DFT results

We ran PET-MAD-S 1.6 (machine-learned potential) on AgGaSe2 [P-4m2] and found that its volume is 24.8 A^3/atom. When AgGaSe2 (I-42d) is measured, the volume is 24.26 Å³/atom (diffraction).

We ran DFT-PBEsol on a neutral missing Ga atom (5-fold site) in Ba2AuGa3Ge4 (barium gold gallium germanide) [No. 115] (supercell size: 30 atoms) and found that its mean density of states in a window of roughly ±0.4 eV centred on EF is 0.372 states/eV per atom.